First-principles data

Task: estimate the HSE06@PBE result for ZrGeO4 [Cmmm].
Answer: calculated minimum direct band gap 3.229 eV

Q: What does HSE06@PBE give for strontium gallium tantalate (Sr2GaTaO6) [No. 87] (-0.5% (001) biaxial strain)?
A: The calculated minimum direct band gap is 5.940 eV.

Task: estimate the LDA result for TiSi4C5 [No. 160] (at p = 2 GPa).
Answer: calculated minimum direct band gap 1.520 eV

Task: estimate the HSE06 result for TeI2 [P42/mnm].
Answer: calculated minimum direct band gap 1.450 eV

Q: What does r2SCAN give for a sheet of AlNbAs2Br2?
A: The calculated minimum direct band gap is 0.947 eV.

Q: What does GLLB-SC give for TlGaSeTe [C2] (+1.12% shear strain between [100] and [010])?
A: The calculated minimum direct band gap is 0.783 eV.

Task: estimate the PBE result for GaAl2In2P5 [No. 5].
Answer: calculated minimum direct band gap 1.687 eV

Q: What does GW (G₀W₀@PBE) give for Zn3MgO4 [No. 6] (at p = 8 GPa)?
A: The calculated minimum direct band gap is 2.674 eV.
Measurements on Mg0.25Zn0.75O (alloy, wurtzite, P63mc) find a band gap of 3.8 eV (film, 300 K, optical absorption).

Q: What does HSEsol give for scandium orthoaluminate (ScAlO3) [No. 161]?
A: The calculated minimum direct band gap is 6.785 eV.

Q: What does LDA give for BST 50/50 (BaSrTi2O6) [No. 25] (+2.4% uniaxial deformation along [001], cell otherwise fixed)?
A: The calculated minimum direct band gap is 2.217 eV.
When BaSrTi2O6 (alloy, Pm-3m) is measured, the smallest direct gap is 3.96 eV (film, optical transmittance).

Task: estimate the HSE03 result for Al2LuLaO6 [No. 14] (at the lattice parameters of YLuAl2O6).
Answer: calculated minimum direct band gap 4.757 eV

Q: What does rSCAN give for wolframite-type ScNbO4 [P2/c] (+2% biaxial strain in the (001) plane)?
A: The calculated minimum direct band gap is 3.764 eV.
Measurements on unstrained ScNbO4 (monoclinic wolframite-type, P2/c) find a band gap of 4.8 eV (powder, UV-vis diffuse reflectance).

Task: estimate the HSE06@PBE result for calcite-type GaBO3 [R-3c] (+1.2% biaxial strain in the (0001) plane).
Answer: calculated minimum direct band gap 5.811 eV

Task: estimate the r2SCAN result for Sc3BAl2N6 [Amm2].
Answer: calculated minimum direct band gap 1.547 eV

Task: estimate the PBE+D3(BJ) result for GaIn3Se4 [No. 156] (uniaxial strain ∥ [1-100]: -2%).
Answer: calculated minimum direct band gap 0.438 eV

Q: What does SCAN give for cesium triiodogermanate (CsGeI3) [No. 11]?
A: The calculated minimum direct band gap is 2.878 eV.
Measurements on CsGeI3 (R3m) find a band gap of 1.6 eV.

Q: What does HSE06@PBE give for a nanosheet of indium monochloride (InCl)?
A: The calculated minimum direct band gap is 3.438 eV.

Task: estimate the r2SCAN result for Ga4PAs3 [No. 38] (-3% (001) biaxial strain).
Answer: calculated minimum direct band gap 1.328 eV
In the lab, Ga4PAs3 (alloy, F-43m) shows a band gap of 1.72 eV (film, photoluminescence).

Q: What does PBE give for a nanosheet of gallium monoselenide (GaSe) (at the lattice parameters of GaTe)?
A: The calculated minimum direct band gap is 0.703 eV.

Q: What does HSE06@PBE give for Sn2S3Se [No. 26] (uniaxial strain ∥ [010]: +2.4%)?
A: The calculated minimum direct band gap is 1.592 eV.

Task: estimate the rSCAN result for PdSrF4 [No. 140].
Answer: calculated minimum direct band gap 1.462 eV

Q: What does GW (G₀W₀@PBEsol) give for rock-salt yttrium(III) nitride?
A: The calculated minimum direct band gap is 1.154 eV.
Experiment gives it a smallest direct gap of 1.45 eV (powder, optical absorption edge).

Q: What does r2SCAN give for lithium hexafluoroaurate (LiAuF6) [No. 148] (+0.8% (0001) biaxial strain)?
A: The calculated minimum direct band gap is 2.651 eV.

Task: estimate the HSE06 result for Sn2ZnCdCu4S8 [No. 111].
Answer: calculated minimum direct band gap 1.142 eV